{"formula": "RuFe2Ni", "sg": "P4/mmm", "case": "on the lattice of RuFe2Pt", "xc": "PBE", "remark": "doubtful: it relaxed to a cell whose proportions differ from the given one's by over 8%", "density of states within about 0.2 eV of the Fermi energy [states/eV per atom]": 1.526, "Fermi-surface average of v_F [10⁵ m/s]": 1.854, "spin polarization near the Fermi level [%]": -38.15, "highest spin magnetic moment among all atomic sites [Bohr magnetons]": 3.024}
{"formula": "C54 titanium digermanide", "sg": "No. 70", "case": "under +3% shear between [001] and [010]", "xc": "PBEsol", "average nearest-neighbour interatomic distance [angstrom]": 2.605, "minimum first-shell coordination distance d_min of Ti [angstrom]": 2.605, "largest Ti–ligand distance in the first coordination shell [angstrom]": 2.886}
{"formula": "rhombohedral SnPbSc2O6", "sg": "No. 148", "xc": "LDA", "remark": "without LO-TO splitting", "maximum zone-center phonon frequency (no LO-TO splitting) [cm^-1]": 680}
{"formula": "orthorhombic CrLaKO4", "sg": "No. 63", "case": "Amm2 ordering, 78% unlike pairs", "xc": "CHGNet 0.3.0 (machine-learned potential)", "remark": "doubtful: it relaxed to a cell whose proportions differ from the given one's by over 8%", "cell volume per atom [Å³ per atom]": 13.7}
{"formula": "tetragonal BiPt6Sb", "sg": "No. 107", "xc": "PBEsol", "remark": "doubtful: it includes the strain energy of another functional's geometry", "E_f [eV atom⁻¹]": -0.11}
{"formula": "GaSe (gallium(II) selenide)", "case": "2D sheet, uniaxial strain of +1% parallel to the shortest primitive vector, no Poisson relaxation", "xc": "PBE", "average nearest-neighbour interatomic distance [angstrom]": 2.484, "vertical height h between the lowest and highest atoms [angstrom]": 4.805, "minimum first-shell coordination distance d_min of Ga [angstrom]": 2.470, "largest Ga–ligand distance in the first coordination shell [angstrom]": 2.504}
{"formula": "trigonal Ga2B2N3P", "sg": "No. 156", "xc": "PBE+D3(BJ)", "density of states within about 0.2 eV of the Fermi energy [states/eV per atom]": 0.225}
{"formula": "beta-germanium monotelluride", "xc": "PBE", "calculated density [g/cm³]": 6.124, "average nearest-neighbour interatomic distance [angstrom]": 3.005, "lattice parameter along the a axis [angstrom]": 6.011, "mean bond length between the Ge site and its 6 nearest neighbours [angstrom]": 3.005, "experimental value": "density = 6.14 g/cm³ (halite), a = 6.01 Å (rocksalt)"}
{"formula": "rhombohedral GaInSSe", "sg": "No. 160", "case": "biaxially strained by +0.8% in the (0001) plane", "xc": "PBE+D3", "strain energy [meV/atom]": 1.038, "mean biaxial stress (tension positive) [GPa]": 0.792}
{"formula": "orthorhombic Zn6CN2Te", "sg": "No. 31", "case": "biaxially strained by +2.4% in the (100) plane", "xc": "PET-MAD-S 1.6 (machine-learned potential)", "strain energy [meV/atom]": 5.021, "mean biaxial stress (tension positive) [GPa]": 1.889}
{"formula": "delta-niobium mononitride", "xc": "r²SCAN", "cell volume per atom [Å³ per atom]": 10.7, "experimental value": "volume = 10.52 Å³/atom (diffraction)"}
{"formula": "MnFe2Co", "sg": "P3m1", "xc": "LDA (VWN)", "density of states within about 0.2 eV of the Fermi energy [states/eV per atom]": 1.315, "Fermi-surface average of v_F [10⁵ m/s]": 2.822}
{"formula": "InAlHf2O6", "sg": "P4/mmm", "xc": "WC", "density of states within about 0.2 eV of the Fermi energy [states/eV per atom]": 0.065}
{"formula": "columbite titania", "case": "biaxially strained by -1% in the (010) plane", "xc": "Buckingham (force field)", "strain energy [meV/atom]": 2.331, "mean biaxial stress (tension positive) [GPa]": -3.771}
{"formula": "monoclinic ordered GeS0.25Se1.75", "sg": "No. 5", "xc": "LDA", "E_f [eV atom⁻¹]": -0.23}
{"formula": "trigonal InCaAs", "sg": "No. 156", "xc": "HSE06@PBE", "theoretical energy gap [eV]": 0.30}
{"formula": "trigonal ordered W0.5Mo0.5N", "sg": "No. 156", "case": "+2.4% (0001) biaxial strain, out-of-plane dimension fixed", "xc": "LDA", "theoretical energy gap [eV]": 0.00}
{"formula": "MoSSe", "case": "sheet", "xc": "PBEsol", "lattice parameter along the a axis [angstrom]": 3.203, "lattice parameter b [angstrom]": 5.540, "average nearest-neighbour interatomic distance [angstrom]": 2.430, "vertical height h between the lowest and highest atoms [angstrom]": 3.363}
{"formula": "monoclinic CrNbB7C", "sg": "No. 6", "xc": "PBE", "density of states within about 0.2 eV of the Fermi energy [states/eV per atom]": 0.138}
{"formula": "monoclinic AlIn5As6", "sg": "No. 8", "xc": "MACE-MPA-0 (machine-learned potential)", "lowest q = 0 optical phonon frequency ν_opt (minus sign if imaginary) [cm^-1]": 44.24}
{"formula": "monoclinic GeSi2N4", "sg": "No. 6", "xc": "PET-OMAD-S (machine-learned potential)", "cell volume per atom [Å³ per atom]": 11.1}
{"formula": "rhombohedral TiZnCSe", "sg": "No. 160", "xc": "SevenNet-l3i5 (machine-learned potential)", "cell volume per atom [Å³ per atom]": 19.1}
{"formula": "tetragonal AgLiCs2Cl4", "sg": "No. 99", "xc": "PBEsol", "lattice parameter along the a axis [angstrom]": 4.911, "unit-cell edge length c [angstrom]": 9.594, "calculated density [g/cm³]": 3.749, "average nearest-neighbour interatomic distance [angstrom]": 2.700}
{"formula": "tetragonal Sn2NiPdAg4", "sg": "No. 115", "case": "under +4.5% shear between [001] and [110]", "xc": "PBEsol", "remark": "doubtful", "electronic density of states at the Fermi level N(E_F) [states/eV per atom]": 0.433}
{"formula": "Pt2Ni2SiGe3", "sg": "Pm", "xc": "LDA", "remark": "doubtful: it includes the strain energy of another functional's geometry", "E_f [eV atom⁻¹]": -0.48}
{"formula": "trigonal Mn5Nb5Si6", "sg": "No. 157", "xc": "MACE-MPA-0 (machine-learned potential)", "cell volume per atom [Å³ per atom]": 14.5}
{"formula": "tetragonal ZnMg2CdTe4", "sg": "No. 111", "case": "uniaxial strain ε = +2% along [100]", "xc": "PBEsol", "unit-cell edge length c [angstrom]": 6.318, "calculated density [g/cm³]": 4.735, "average nearest-neighbour interatomic distance [angstrom]": 2.707, "minimum first-shell coordination distance d_min of Te [angstrom]": 2.655, "largest Te–ligand distance in the first coordination shell [angstrom]": 2.815, "mean strain normal to the load axis [%]": -0.784}
{"formula": "rhombohedral Au6Fe3Sr2", "sg": "No. 167", "xc": "PBE", "cell volume per atom [Å³ per atom]": 20.4}
{"formula": "rhombohedral NbTlCs4Br12", "sg": "No. 166", "xc": "PBE", "E_f [eV atom⁻¹]": -1.35}
{"formula": "rhombohedral LaO (lanthanum monoxide)", "sg": "No. 160", "case": "fixed GdO cell", "xc": "PBE", "theoretical energy gap [eV]": 0.00, "experimental value": "unstrained LaO (NaCl type, Fm-3m): band gap = 0 eV (metallic, no gap)"}
{"formula": "tetragonal ZnCu2Ni", "sg": "No. 123", "xc": "optB88-vdW", "density of states within about 0.2 eV of the Fermi energy [states/eV per atom]": 0.282, "Fermi-surface average of v_F [10⁵ m/s]": 6.375}
{"formula": "orthorhombic palladium disulfide", "sg": "No. 61", "xc": "rev-vdW-DF2", "E_f [eV atom⁻¹]": -0.39, "experimental value": "formation enthalpy = -19.4 kcal/mol (298 K)"}